DFT-PBE run on spinel iron chromium sulfide (Fd-3m, no. 227), -0.5% biaxial strain in the (001) plane (remark: not the ground state) finished: highest spin magnetic moment among all atomic sites = 3.132 μB, strain-induced change in total energy = 0.427 meV/atom, mean biaxial stress (tension positive) = -0.608 GPa; vs experimental value: unstrained FeCr2S4 (Fd-3m): ordered moment 4.2 μB (powder, for Fe, neutron diffraction)
revPBE run on TaPb2FeO6 (Fm-3m, no. 225), -3% uniaxial strain along [001] (remark: not the ground state) finished: highest spin magnetic moment among all atomic sites = 4.000 μB; vs experimental value: unstrained TaPb2FeO6 (alloy, R3m): ordered moment 3.08 μB (for Fe, 10 K, neutron powder diffraction)
HSE06+D3(BJ) run on vanadium(III) oxychloride (Pmmn, no. 59), +1.5% biaxial strain in the (001) plane finished: highest spin magnetic moment among all atomic sites = 1.546 μB; vs experimental value: unstrained VOCl (orthorhombic, Pmmn): ordered moment 1.48 μB (for V, 4 K)
DFT (r2SCAN) run on WMnSrBaO6 (F-43m, no. 216) finished: highest spin magnetic moment among all atomic sites = 4.449 μB
hybrid DFT (HSE06) run on Sr2ZrRuO6 (I4/m) finished: highest spin magnetic moment among all atomic sites = 1.196 μB
PBE+U run on Ni2KRb2F7 (I4/mmm, no. 139) finished: highest spin magnetic moment among all atomic sites = 1.830 μB
DFT-PBE run on Cu7Mn2P3 (P-3c1, no. 165) finished: highest spin magnetic moment among all atomic sites = 2.720 μB
PBE+U run on MnInZn3O6 (Cm, no. 8) finished: highest spin magnetic moment among all atomic sites = 3.790 μB
DFT (r2SCAN) run on Cs2CoSiO4 (Cmc21) finished: highest spin magnetic moment among all atomic sites = 2.610 μB
hybrid DFT (HSE06) run on CuDyCs2Cl6 (Fm-3m, no. 225) finished: highest spin magnetic moment among all atomic sites = 4.906 μB
PBE+U run on vanadium monoxide (R-3m, no. 166), -0.5% uniaxial strain along [0001] finished: highest spin magnetic moment among all atomic sites = 2.494 μB, strain-induced change in total energy = 0.126 meV/atom, uniaxial stress σ (positive in tension) = -0.761 GPa
DFT-PBE run on Ga7Fe2La3 (Cmmm, no. 65) finished: highest spin magnetic moment among all atomic sites = 1.920 μB
PBE+U run on Ni3EuGe2 (P6/mmm, no. 191) finished: highest spin magnetic moment among all atomic sites = 6.740 μB
DFT (r2SCAN) run on CoMnF4 (P-4m2, no. 115) finished: highest spin magnetic moment among all atomic sites = 4.630 μB
hybrid DFT (HSE06) run on La2NiS4 (I4/mmm) finished: highest spin magnetic moment among all atomic sites = 0.625 μB
DFT (r2SCAN) run on NiY2Si4O12 (C2/m, no. 12) finished: highest spin magnetic moment among all atomic sites = 1.730 μB
DFT (r2SCAN) run on Cr2FeCdO6 (Pmc2_1, no. 26) finished: highest spin magnetic moment among all atomic sites = 4.070 μB
PBE+U run on V2MgF8 (I4/mmm, no. 139) finished: highest spin magnetic moment among all atomic sites = 1.930 μB
mBJ run on TiSnMn2O6 (R3, no. 146) finished: highest spin magnetic moment among all atomic sites = 4.586 μB
DFT (r2SCAN) run on Cs2CoP2O7 (P-421m) finished: highest spin magnetic moment among all atomic sites = 2.700 μB
PBE+U run on CoLu3O6 (Cmc2_1, no. 36) finished: highest spin magnetic moment among all atomic sites = 2.980 μB
rev-vdW-DF2 run on MnBiTe3 (C2/m) finished: highest spin magnetic moment among all atomic sites = 2.919 μB
DFT-PBE run on CrKAs2S7 (C2, no. 5), +0.8% biaxial strain in the (001) plane finished: highest spin magnetic moment among all atomic sites = 2.829 μB
DFT (r2SCAN) run on Ag3Mn2Ti4O13 (C2/m, no. 12) finished: highest spin magnetic moment among all atomic sites = 3.360 μB